We ran EV93 on Tl substituting for In (site 1 of 2) in monoclinic InVO4 (space group C2/m) (1 in 4) and found that its calculated width of the largest electronic gap close to EF is 2.778 eV and its calculated energy gap between occupied and unoccupied states is 2.778 eV.
We ran HSE06 on the point defect Rb(Sr) in SrMgSe2 (space group #166) (site fraction 1/7) and found that its calculated width of the largest electronic gap close to EF is 3.130 eV and its calculated energy gap between occupied and unoccupied states is 0.000 eV.
We ran B3LYP on Y3ScO6 (space group R-3) and found that its calculated width of the largest electronic gap close to EF is 6.542 eV and its calculated energy gap between occupied and unoccupied states is 6.542 eV.
We ran HSE06 on K3B6O10Cl (space group R3m) and found that its calculated width of the largest electronic gap close to EF is 6.913 eV and its calculated energy gap between occupied and unoccupied states is 6.913 eV.
As measured, HgO (Pnma) has a band gap of 2.2 eV. When montroydite (HgO) is calculated with LDA, the calculated width of the largest electronic gap close to EF is 1.171 eV and the calculated energy gap between occupied and unoccupied states is 1.171 eV.
We ran HSE06 on the point defect In(Sn) (site 1 of 2) in Sn2GeSi11 (space group #8) (site fraction 1/6) and found that its calculated width of the largest electronic gap close to EF is 0.214 eV and its calculated energy gap between occupied and unoccupied states is 0.000 eV.
Experimentally, undoped AgAlO2 (Pna21) has a band gap of 2.83 eV. When V substituting for Ag in AgAlO2 (space group Pna21) (1 in 8) is calculated with DSH (remark: doubtful: the moment doesn't fit the electron count, so bands are partly filled on this k-mesh), the calculated width of the largest electronic gap close to EF is 1.305 eV, the calculated energy gap between occupied and unoccupied states is 0.000 eV, the net μ_spin per cell is 3.5 μ_B and the maximum local spin moment is 2.457 μ_B.
We ran r2SCAN+D3(BJ)-ATM on Rb3NaRu2O8 (space group P-3m1) and found that its calculated width of the largest electronic gap close to EF is 1.117 eV and its calculated energy gap between occupied and unoccupied states is 1.117 eV.
Experiment gives undoped Pb3O4 (red lead, P42/mbc) a band gap of 2.25 eV. When the point defect Ag(Pb) (3-fold site) in minium (Pb3O4) (site fraction 1/12) is calculated with N12 (remark: doubtful), the calculated width of the largest electronic gap close to EF is 0.493 eV.
When the neutral point defect Va(Ti) (site 2 of 2) in HfTi2O6 (space group #8) (supercell of 36 atoms) is calculated with DD-RSH-CAM (remark: doubtful), the calculated width of the largest electronic gap close to EF is 3.128 eV.
We ran HSE06 on K2Hg2SO3Cl4 (space group #11) and found that its calculated width of the largest electronic gap close to EF is 3.623 eV and its calculated energy gap between occupied and unoccupied states is 3.623 eV.
We ran HSE06 on the point defect In(Cu) in CuPN2 (space group #122) (25% In substitution) and found that its calculated width of the largest electronic gap close to EF is 1.255 eV and its calculated energy gap between occupied and unoccupied states is 0.955 eV.
We ran HSE06 on the point defect Si(Al) (site 2 of 3) in Ga5Al3As8 (space group #160) (site fraction 1/9) and found that its calculated width of the largest electronic gap close to EF is 1.432 eV and its calculated energy gap between occupied and unoccupied states is 0.000 eV.
Experimentally, BaHgSnS4 (Ama2) has a band gap of 2.77 eV (powder). We ran OFR2 on BaHgSnS4 (space group #40) and found that its calculated width of the largest electronic gap close to EF is 2.008 eV and its calculated energy gap between occupied and unoccupied states is 2.008 eV.
We ran r²SCAN on Cu2ZnSnS4 (space group #112) and found that its calculated width of the largest electronic gap close to EF is 0.451 eV and its calculated energy gap between occupied and unoccupied states is 0.451 eV.
Experiment gives undoped ZrV2O7 (Pa-3) an optical gap of 2.05 eV (ceramic, 298 K, UV-vis absorption). When the point defect Y(Zr) in cubic ZrV2O7 (space group #205) (site fraction 1/4) is calculated with DD-r2SCANH, the calculated width of the largest electronic gap close to EF is 3.868 eV, the net μ_spin per cell is 1 μ_B and the maximum local spin moment is 0.087 μ_B.
We ran HSE06 on HgZn3SeTe3 (space group #38) and found that its calculated width of the largest electronic gap close to EF is 0.917 eV and its calculated energy gap between occupied and unoccupied states is 0.917 eV.
We ran evGW@r2SCAN on La3AlO6 (space group #36) and found that its calculated width of the largest electronic gap close to EF is 7.556 eV and its calculated energy gap between occupied and unoccupied states is 7.556 eV.
We ran HSE06 on the neutral point defect P(Mg) in MgAgP (space group #216) (supercell of 24 atoms) and found that its calculated width of the largest electronic gap close to EF is 0.345 eV and its calculated energy gap between occupied and unoccupied states is 0.000 eV.
We ran r²SCAN on TlPbBr3 (space group #63) and found that its calculated width of the largest electronic gap close to EF is 2.849 eV and its calculated energy gap between occupied and unoccupied states is 2.849 eV.
When AuTlS2 (space group #127) is calculated with PBE0, the calculated width of the largest electronic gap close to EF is 1.247 eV and the calculated energy gap between occupied and unoccupied states is 1.247 eV.
When the neutral point defect K(i) in Cs2KInBr4 (space group #10) (supercell of 32 atoms) is calculated with HSE03 (remark: doubtful: a hybrid seldom loses a moment, so this one has probably kept a false state from its start), the calculated width of the largest electronic gap close to EF is 2.710 eV, the calculated energy gap between occupied and unoccupied states is 0.000 eV, the net μ_spin per cell is 0.000 μ_B and the maximum local spin moment is 0.000 μ_B.
In the lab, CuInS2 (I-42d) shows a band gap of 1.55 eV (chalcopyrite, single crystal, 4.2 K, photoluminescence). When roquesite (CuInS2) is calculated with TASK, the calculated width of the largest electronic gap close to EF is 0.861 eV and the calculated energy gap between occupied and unoccupied states is 0.861 eV.
When Li2InGaTe4 (space group #82) is calculated with evGW@r2SCAN, the calculated width of the largest electronic gap close to EF is 3.034 eV and the calculated energy gap between occupied and unoccupied states is 3.034 eV.
When the neutral point defect Ti(Zr) (8-fold site) in Zr3TiO8 (space group #121) (supercell of 24 atoms) is calculated with PBE0, the calculated width of the largest electronic gap close to EF is 4.734 eV and the calculated energy gap between occupied and unoccupied states is 4.734 eV.
When a neutral Cd vacancy (site 3 of 6) in Cd6ZnSe3Te4 (space group P1) (28-atom cell) is calculated with HSE06, the calculated width of the largest electronic gap close to EF is 1.550 eV and the calculated energy gap between occupied and unoccupied states is 0.000 eV.
We ran PBEsol+SOC on the point defect Ti(Si) in pyrite-type SiN2 (site fraction 1/16) (remark: doubtful) and found that its calculated width of the largest electronic gap close to EF is 2.937 eV.
We ran GGA-PBEsol on Zr substituting for Zn in spinel ZnGa2O4 (space group Fd-3m) (1 in 8) and found that its calculated width of the largest electronic gap close to EF is 2.302 eV and its calculated energy gap between occupied and unoccupied states is 0.000 eV.
When CaPb4S5 (space group Immm) is calculated with HSE06, the calculated width of the largest electronic gap close to EF is 1.344 eV and the calculated energy gap between occupied and unoccupied states is 1.344 eV.
Measurements on CrSbSe3 (Pnma) find a band gap of 0.7 eV (polycrystal, resistivity against temperature). When CrSbSe3 (space group #62) is calculated with revPBE0, the calculated width of the largest electronic gap close to EF is 1.958 eV, the calculated energy gap between occupied and unoccupied states is 1.958 eV and the maximum local spin moment is 3.159 μ_B.
When Si substituting for Al in Cd4Al6O12Te (space group I-43m) (1 in 12) is calculated with GGA-PBEsol (remark: doubtful: the moment doesn't fit the electron count, so bands are partly filled on this k-mesh), the calculated width of the largest electronic gap close to EF is 2.377 eV and the calculated energy gap between occupied and unoccupied states is 0.000 eV.
We ran DD-RSH-CAM on the neutral point defect O(i) in Na4TiO4 (space group #2) (supercell of 36 atoms) and found that its calculated width of the largest electronic gap close to EF is 7.451 eV and its calculated energy gap between occupied and unoccupied states is 7.451 eV.